First-principles data

At the WC level, a (100) surface slab of AgCuIn<sub>4</sub> (≈10-Å-thick layer) shows a calculated VBM–CBM gap of 0.0 eV. At the DFT (PBE) level, the (11-20) facet of WC-type niobium mononitride (8.9 Å slab) shows a mean NN distance of 2.155 angstrom, a separation of the film's two opposite outermost atomic planes of 7.205 angstrom and a shortest interatomic distance of 2.053 angstrom. According to DFT (PBEsol), the (010) facet of B27 titanium monosilicide (5.5 Å slab) (remark: doubtful: it includes the strain energy of another functional's geometry) has a γ<sub>surf</sub> of 2.2 J/m2. Experiment gives SnSe2 (P-3m1) a formation enthalpy of -124.7 kJ/mol (298 K). At the PBE+D3 level, tin(IV) selenide (SnSe<sub>2</sub>) (No. 180) (remark: doubtful: it includes the strain energy of another functional's geometry) shows a formation energy from the elements of -0.1 eV atom⁻¹. As measured, ZrN (Fm-3m) has a shear modulus of 159 GPa (NaCl type), a Young's modulus of 510 GPa (fcc), a C11 of 471 GPa (rock salt), a C12 of 88 GPa (295 K, neutron scattering) and a C44 of 138 GPa (295 K, neutron scattering). According to MACE-MPA-0 (machine-learned potential), rock-salt zirconium mononitride has an isotropic shear modulus μ (Hill approximation) of 127.1 GPa, a Young's modulus (Voigt–Reuss–Hill average) of 326.0 GPa, an elastic modulus C<sub>11</sub> of 482.7 GPa, an elastic modulus C<sub>12</sub> of 133.6 GPa and an elastic modulus C<sub>44</sub> of 102.6 GPa. According to DFT-LDA, Zr<sub>3</sub>Ag<sub>3</sub>Sn<sub>2</sub> (No. 99) has a formation energy from the elements of -0.3 eV atom⁻¹. At the DFT (PBE) level, Na<sub>2</sub>TaSbO<sub>6</sub> (No. 14) shows a hole conductivity effective mass (directional harmonic mean) of 3.018 m_0 and an energy relative to the composition-weighted average of NaTaO<sub>3</sub> and NaSbO<sub>3</sub> in their Pnma forms of -10.96 meV/atom. According to AM05, the (11-20) facet of strontium nitride fluoride (Sr<sub>2</sub>NF) (No. 166) (7.6 Å slab) (remark: doubtful: the pseudopotential, basis or grid may have caused an error) has a VBM depth below vacuum of 1.2 eV. At the r²SCAN+rVV10 level, the neutral W vacancy (V<sub>W</sub>) in MoWSe<sub>4</sub> (No. 187) (simulation box of 24 atoms) (remark: doubtful: the cell isn't fully relaxed) shows a total spin moment m<sub>s</sub> of the cell of 0.515 μ_B and a largest local spin magnetic moment μ<sub>spin</sub> of 0.098 μ_B. At the PW91 level, Co<sub>4</sub>AlFe<sub>3</sub> (No. 229) shows a DOS near E<sub>F</sub> (about ±0.4 eV) of 0.558 states/eV per atom, a DOS spin polarization near E<sub>F</sub> of -28.73 % and a largest local spin magnetic moment μ<sub>spin</sub> of 2.801 μ_B. At the r²SCAN+rVV10 level, neutral interstitial Sn (Sn<sub>i</sub>) in SnPt<sub>2</sub>S<sub>3</sub>Se<sub>3</sub> (No. 156) (36-atom supercell, elemental reference states) (remark: doubtful: it includes the strain energy of another functional's geometry) shows a formation enthalpy of 1.3 eV. According to DFT (PBEsol), the (001) surface of orthorhombic InS (Pnnm) (3.9 Å film) has a VBM depth below vacuum of 5.6 eV.